DFT results

Within HSE06+D3(BJ), a two-dimensional crystal of SnSSe (P21/m, #11) (number of layers: 2) is found to have an ionization energy of 6.6 eV.
Within HSE06@PBE, an ordered Ge0.5Si0.5O2(001) slab (C2, #5) (12.7 Å thick layer) is found to have an ionization energy of 9.4 eV.
Within DFT-PBEsol, the Nb_Zr defect in ZrNi4Zn (F-43m, #216) (1 out of 4) is found to have a substitution energy of 1.2 eV.
a Pb3GeSn2(11-20) slab (P3m1, #156) (7.1 Å thick layer) was studied in DFT-PBE (remark: doubtful: the gap is so narrow that the bands may be crossed or inverted), where its calculated band gap equals 0.1 eV.
ordered CuAl0.5In0.5Se2 (I-4, #82) was studied in DFT-PBE, where its volume equals 24 Å³/atom.
Within PBE+D3(BJ), a two-dimensional crystal of 1T-hafnium diselenide (number of layers: 4) is found to have an electron affinity of 5.1 eV.
The neutral V_W defect (next to 6 S) in WSSe (P-6m2, #187) (24-atom supercell, elemental reference states) was studied in DFT (LDA) (remark: doubtful: it includes the strain energy of another functional's geometry), where its formation energy equals 6.5 eV.
a TiGeSi(001) slab (P2/c, #13) (12.1 Å thick layer) was studied in DFT (LDA), where its density of states within about 0.2 eV of the Fermi level equals 0.596 states/eV per atom.
a GaAl2(001) slab (C2/c, #15) (6.9 Å thick layer) was studied in DFT-PBEsol (remark: doubtful), where its density of states within about 0.2 eV of the Fermi level equals 0.322 states/eV per atom.
The neutral V_Hf defect in ordered Hf0.5Zr0.5O2 (P-4m2, #115) (24-atom supercell, elemental reference states) was studied in DFT (LDA) (remark: doubtful: it includes the strain energy of another functional's geometry), where its formation energy equals 17.7 eV.
Within DFT-PBE, TaZr3Si4 (Pm, #6) is found to have a formation energy of -0.8 eV/atom.
Within DFT-PBEsol, a neutral O vacancy in CoAl2O4 (Fd-3m) (56-atom cell) is found to have a net spin moment of the cell of 0.000 μB and a largest spin moment on one atom of 2.308 μB.
The neutral V_Al defect (site 1 of 2) in ordered AlTa0.5Nb0.5N2O (P1, #1) (30-atom supercell, elemental reference states) was studied in DFT-PBE, where its formation energy equals 10.3 eV.
The neutral V_In defect (next to 1 As and 3 P) in ordered In0.5Ga0.5As0.25P0.75 (R3m, #160) (32-atom host supercell) was studied in DFT-PBE (remark: doubtful: the moment doesn't fit the electron count, so bands are partly filled on this k-mesh), where its net spin moment of the cell equals 0.643 μB and its largest spin moment on one atom equals 0.052 μB.
FeCo4 (I4/mmm, #139) was studied in DFT-PBEsol, where its transverse speed of sound in a polycrystal equals 3.303 km/s and its elastic Debye temperature equals 501.2 K.
Within DFT-r2SCAN, a PdAuSn6Bi2(001) slab (P2, #3) (5.9 Å thick layer) (remark: doubtful) is found to have a density of states within about 0.2 eV of the Fermi level of 0.477 states/eV per atom.
Within DFT (LDA), a two-dimensional crystal of ordered Hf0.5Zr0.5Se2 (C2/m, #12) (number of layers: 2) is found to have a calculated smallest direct gap of 0.218 eV.
Experimentally, Rh (Fm-3m) has a plasma energy of 4.16 eV (from infrared Drude fit, optical). Experimentally, Rh (Fm-3m) has a product of resistivity and mean free path of 4.5 10⁻¹⁶ Ω m² (film, by Fuchs' model, Fuchs-Sondheimer fit of resistivity against thickness). fcc rhodium was studied in DFT-PBEsol, where its density of states within about 0.4 eV of the Fermi level equals 1.348 states/eV per atom, its Drude plasma energy (mean over directions) equals 10.22 eV and its resistivity times mean free path, ρλ (mean over directions) equals 3.223 10⁻¹⁶ Ω m².
Within DFT-PBEsol, the (11-20) surface of PdGa2Al2Ge (R3m) (8.6 Å film) is found to have a mean distance to the nearest neighbour of 2.528 Å, a distance between the film's outermost nuclei of 7.132 Å and a shortest distance between two atoms of 2.484 Å.
Within PET-OMAD-S (machine-learned potential), a HfTi2(11-20) slab (P-6m2, #187) (4.7 Å thick layer) is found to have a surface energy of 1.7 J/m2.
Within DFT-PBE, ordered PtS0.5SeTe0.5 (P3m1, #156) (remark: doubtful: it includes the strain energy of another functional's geometry) is found to have a formation energy of -0.3 eV/atom.
Within DFT-PBE, CSi3 (P3, #143) is found to have a density of 2.682 g/cm³, a mean distance to the nearest neighbour of 1.943 Å, a lattice constant a of 5.994 Å, a lattice constant c of 5.746 Å and a mean distance from C to its 4 nearest neighbours of 1.895 Å.
Within DFT-PBEsol, the Sn_Sb defect in hexagonal rubidium antimonide (P63/mmc, #194) (1 out of 6) (remark: doubtful: the moment doesn't fit the electron count, so bands are partly filled on this k-mesh) is found to have a net spin moment of the cell of 1.249 μB and a largest spin moment on one atom of 0.302 μB.
HfTa3WC5 (Imm2, #44) was studied in DFT-PBEsol, where its formation energy equals -0.6 eV/atom.
a Ga3P2As(11-20) slab (P3m1, #156) (7.8 Å thick layer) was studied in HSE06@PBE, where its calculated band gap equals 1.7 eV.
Within PET-MAD-S 1.6 (machine-learned potential), a wurtzite lithium chloride(11-20) slab (9.8 Å thick layer) is found to have a surface energy of 0.2 J/m2.
Within DFT-HSE06, the (11-20) surface of hexagonal-diamond Ge (P63/mmc) (10.0 Å film, hydrogen-capped) is found to have a calculated smallest direct gap of 1.940 eV.
Within PET-MAD-S 1.6 (machine-learned potential), Hf3Nb5C5N3 (Amm2, #38) is found to have a shear modulus (Hill average) of 149.6 GPa, a Young's modulus (Hill average) of 376.4 GPa, a highest zone-centre vibration of the computed cell of 647.7 cm⁻¹, a Poisson's ratio (Hill average) of 0.258, a longitudinal speed of sound in a polycrystal of 6.791 km/s and a transverse speed of sound in a polycrystal of 3.879 km/s.
The (100) surface of ZrO2 (P42/nmc) (10.8 Å film) was studied in LAK, where its ionization energy equals 6.2 eV.
an ordered In0.4Ga0.4Al0.2P(010) slab (Imm2, #44) (4.0 Å thick layer) was studied in DFT (LDA) (remark: doubtful: it includes the strain energy of another functional's geometry), where its surface energy equals 0.7 J/m2.
Within PBE+D3(BJ), Mo3SeS5 (Cm) (remark: doubtful) is found to have a mean electron effective mass of 0.90 m_e.
Within MACE-MPA-0 (machine-learned potential), the neutral W_Zr defect in C15 ZrW2 (W-rich environment, 24 atoms per supercell) is found to have a formation energy of 1.4 eV.